1. NbSeS [P-3m1, trigonal], P-3m1 order with 38% unlike pairs: rev-vdW-DF2 ΔHf -1.02 eV atom⁻¹
2. lanthanum ferrite [R-3c, rhombohedral], spins 90° spiral: DFT (PBEsol) magnetic moment 0.00 μ_B/atom; vs expt.: LaFeO3 (orthorhombic perovskite, Pnma): saturation moment per atom = 0.0088 μB (single crystal, in a saturating field, weak ferromagnetic moment of canted antiferromagnet, bulk)
3. C10H4I2N4S4 [P2_1/c, monoclinic]: DFT-LDA electron effective mass m* 1.33 m_0
4. ordered CaCuCrTe0.5S2.5 [Pm, monoclinic]: HSE06 hybrid DFT maximum spin magnetic moment on a single atom 3.117 μB
5. Pd3Zn8 [C2/m, monoclinic]: r2SCAN meta-GGA (remark: without LO-TO splitting) highest-frequency Γ mode without LO–TO splitting 203 cm-1
6. Hg2TlAlCl4 [Cm]: DFT (PBEsol) mass per unit volume 5.216 g/cm³, average nearest-neighbor distance 2.515 Å, cell length a 6.102 Å, unit cell dimension b 13.00 Å, c 6.287 Å, angle β between the conventional lattice vectors a and c 98.59 degrees
7. PdZrF6 [R-3, rhombohedral]: PBEsol+DMFT calculated VBM–CBM gap 4.54 eV
8. NaFeO2 [P2/c]: HSE06 hybrid DFT maximum spin magnetic moment on a single atom 4.154 μB; vs expt.: NaFeO2 (β, Pna21): ordered moment = 4.2 μB (for Fe, 290 K)
9. SrNb2Se6 [P-31m, trigonal]: r2SCAN meta-GGA electron effective mass m* 1.71 m_0
10. ordered SrAuIn0.5Ga2.5 [C2, monoclinic]: PET-OMat-S (machine-learned potential) ΔHf -0.52 eV atom⁻¹
11. YAgGa [C2/m]: HSE06 hybrid DFT density of states within about 0.2 eV of the Fermi energy 0.392 states/eV per atom
12. lithium uranate [Cmmm, orthorhombic]: GAM calculated smallest direct gap 1.686 eV
13. GdY2Ag3In3 [Amm2], +0.5% biaxial strain in the (001) plane: r2SCAN meta-GGA magnetic moment 0.80 μ_B/atom
14. Bi3SbS2Te4 [R3m, rhombohedral], -2.4% biaxial strain in the (0001) plane: rev-vdW-DF2 E(ε) − E(0) 8.572 meV atom⁻¹, average in-plane stress (σxx + σyy)/2 (tensile > 0) -1.877 GPa
15. rhodium monoboride [P6_3/mmc, hexagonal]: DFT-LDA density of states within about 0.2 eV of the Fermi energy 0.131 states/eV per atom
16. Zr2W2N3 [C2/m, monoclinic], -0.8% uniaxial strain along [100]: HSE06 hybrid DFT atomic volume 12.2 Å³/atom
17. ordered AgGe0.5Si0.5Te2 [Fmm2, orthorhombic]: DFT (PBEsol) density of states within about 0.4 eV of the Fermi energy 0.141 states/eV per atom
18. cubic perovskite potassium manganese chloride, -3% biaxial strain in the (111) plane, other dimensions held: SCAN+rVV10 magnetic moment 0.00 μ_B/atom
19. cadmium selenide [P6_3/mmc, hexagonal], started as C2/m: DFT-LDA ΔHf -0.45 eV atom⁻¹; vs expt.: CdSe (P63mc): formation enthalpy = -143 kJ/mol (298 K, experimental value quoted from handbooks)
20. Cu4AlGa2BS8 [C2], -1.5% biaxial strain in the (001) plane: HSE06 hybrid DFT atomic volume 17.3 Å³/atom
21. NiCu2Sn4 [R-3m], -4.5% biaxial strain in the (0001) plane: DFT (PBEsol) calculated VBM–CBM gap 0.00 eV
22. CoSn [Pm-3m, cubic]: DFT (PBEsol) atomic volume 15.0 Å³/atom
23. Rb2Ga2As2O [C2/m, monoclinic]: LAK (remark: doubtful) direction-averaged hole mass mh (harmonic mean) 0.588 m_0
24. TaPt3Se8 [C2/m, monoclinic], +1.6% uniaxial strain along [001]: HSE03 calculated VBM–CBM gap 0.00 eV